Calculated properties

r2SCAN+rVV10 predicts that orthorhombic gallium monoxide in Pnnm has a volume of 14.9 Å³ per atom.

r²SCAN gives Ta6NbBi in Pm-3 a volume of 18.9 Å³ per atom.

r²SCAN gives orthorhombic indium tungsten oxide (In2W2O5) in Immm a volume of 14.4 Å³ per atom.

r2SCAN+rVV10 gives ZnTi2GeS6 in Imma a volume of 19.3 Å³ per atom.

r2SCAN+rVV10 predicts that triclinic Te4SO4 in P1 (spin-restricted) has a volume of 20.1 Å³ per atom.

r²SCAN predicts that orthorhombic zinc ruthenium oxide (Zn2Ru2O5) in Pca21 has a volume of 10.9 Å³ per atom.

r2SCAN+rVV10 predicts that rocksalt barium selenide has a volume of 36.1 Å³ per atom. In the lab, it shows a volume of 35.94 Å³/atom (diffraction).

r2SCAN+U+rVV10 gives trigonal MnWO4(SeO3) in P-3 a volume of 12.0 Å³ per atom.